Calculated properties

dicopper oxide [Pn-3m], +1.5% shear strain between [001] and [110] | r2SCAN+D4 | CBM effective mass 0.90 mₑ [lab value: unstrained Cu2O (cuprite, Pn-3m): electron mass = 0.99 m_e]